At the PBEsol level, Y3Ag2Si4 in C2/m shows a volume of 19.5 Å³/atom.
According to PBEsol, RuZn₄Cd₂ in #139 has a volume of 16.5 Å³/atom.
According to r2SCAN+D3(BJ), GaSI in #31 has a volume of 29.5 Å³/atom.
According to r2SCAN, PbSn4STe4 in I4/mmm has a volume of 31.3 Å³/atom.
According to PBEsol, La₄RhPd in #124 has a volume of 26.9 Å³/atom.
According to r2SCAN, D022 VNi₃ has a volume of 10.9 Å³/atom. In the lab, it shows a volume of 11.31 Å³/atom (diffraction).
At the PET-MAD-S 1.6 (machine-learned potential) level, MoPt4 in I4/m shows a volume of 15.2 Å³/atom.
According to PET-OMAD-S (machine-learned potential), Ag₂ClI in #122 has a volume of 29.4 Å³/atom.
According to PBEsol, Ag2CdSiS2Se2 in P1 has a volume of 23.1 Å³/atom.
At the PBEsol level, Sc₅Ir₄Ga in #123 shows a volume of 16.6 Å³/atom.
According to rev-vdW-DF2, In₃GaTeSe₂S in #6 has a volume of 29.4 Å³/atom.
At the PET-OMat-S (machine-learned potential) level, CsAgRuBr₅Cl in #1 shows a volume of 38.0 Å³/atom.